Calculated properties

Calculations on ordered Mg<sub>0.75</sub>Zn<sub>0.25</sub>O in R-3m with r2SCAN meta-GGA yield an energy relative to the Pm-3m phase of 2.58 meV atom⁻¹.

With MACE-MPA-0 (machine-learned potential), we obtain for Sc2S3 in R-3c (-0.8% biaxial strain in the (11-20) plane) a mean atomic volume of 21.1 Å³ per atom.

Calculations on Y2Ni2Te in P-6m2 (+1% biaxial strain in the (0001) plane) with r2SCAN meta-GGA yield a relative change in the (0001) interplanar spacing of -0.938 %.

With PET-OMat-S (machine-learned potential), we obtain for CsLuSeTe in R3m (remark: without LO-TO splitting) a highest-frequency Γ mode without LO–TO splitting of 150 cm^-1.

With DFT (PBEsol), we obtain for Y<sub>4</sub>HfZrZn<sub>6</sub> in C2/m an electronic density of states near the Fermi level (within about 0.4 eV) of 0.907 states/eV per atom.

With r2SCAN meta-GGA, we obtain for Zr<sub>5</sub>W in C2/m a ρ of 8.094 g/cm³, an average nearest-neighbor distance of 2.892 angstrom, a length of lattice vector a of 11.14 angstrom, a b-axis lattice constant of 3.430 angstrom, a unit-cell edge length c of 7.327 angstrom and an angle β between the conventional lattice vectors a and c of 110.3 degrees.

With HSE06 hybrid DFT, we obtain for SnHfS<sub>2</sub>Se<sub>2</sub> in C2 (in the SnPtS<sub>2</sub>Se<sub>2</sub> lattice) a calculated VBM–CBM gap of 0.00 eV.

Calculations on MoNiAl2 in Fm-3m (+1% biaxial strain in the (001) plane) with HSE03 (remark: doubtful) yield an E<sub>strain</sub> of 2.019 meV atom⁻¹.

With DFT (PBEsol), we obtain for Ag<sub>2</sub>GeTe<sub>2</sub>O in Cmc2<sub>1</sub> (remark: without LO-TO splitting) a highest-frequency Γ mode without LO–TO splitting of 729 cm^-1.

Calculations on InAl<sub>2</sub>PAs<sub>2</sub> in I-4m2 (uniaxially strained by -1% along [110]) with TM yield an E<sub>strain</sub> of 0.487 meV atom⁻¹ and a uniaxial stress (tension positive) of -0.636 GPa.

With DFT (PBEsol), we obtain for HfTiO4 in I41/amd an isotropic shear modulus μ (Hill approximation) of 51.93 GPa, a polycrystalline Young's modulus (Hill) of 143.9 GPa, a single-crystal elastic constant C11 of 347.7 GPa, a single-crystal elastic constant C12 of 127.0 GPa and a single-crystal elastic constant C13 of 139.5 GPa.

Calculations on 4H-stannic sulfide with HSE06 hybrid DFT yield a calculated VBM–CBM gap of 1.75 eV. As measured, SnS2 (P63mc) has a band gap of 2.22 eV (4-layer polytype, optical absorption).